First-principles data

According to PET-OMat-S (machine-learned potential), Zn2Si in Immm, #71 has a V/N of 16 A^3/atom.

At the r²SCAN+rVV10 level, WMo2O8 in P-3m1, #164 shows a V/N of 15 A^3/atom.

At the r²SCAN level, Cd3ZnS3Se in Pm shows a V/N of 25 A^3/atom.

At the r²SCAN+D4 level, CuBSSe in I2_12_12_1, #24 shows a V/N of 15 A^3/atom.

According to optB88-vdW, Mg3N2 in P-3m1, #164 has a V/N of 12 A^3/atom.

According to HSE, IrNi2Cu in P4/mmm, #123 has a V/N of 12 A^3/atom.

According to r²SCAN+D3(BJ), TlCl2Br in Cm, #8 has a V/N of 30 A^3/atom.

According to HISS, β-MoGe2 in I4/mmm, #139 has a V/N of 15 A^3/atom. Measurements on MoGe2 (Pnma) find a volume of 15.65 Å³/atom (diffraction).

At the r²SCAN level, CsRbCaCl4 in I4mm (+1.2% biaxial strain in the (001) plane) shows a V/N of 35 A^3/atom.

At the r²SCAN level, Y2ZnIn in Fm-3m, #225 (+1% isotropic strain within the (110) plane) shows a V/N of 25 A^3/atom.

According to LDA, Ca4PBiCl2 in P2/m, #10 has a V/N of 26 A^3/atom.

At the LAK level, AlGe2Sb in I-42d, #122 (-0.8% isotropic strain within the (001) plane) shows a V/N of 28 A^3/atom.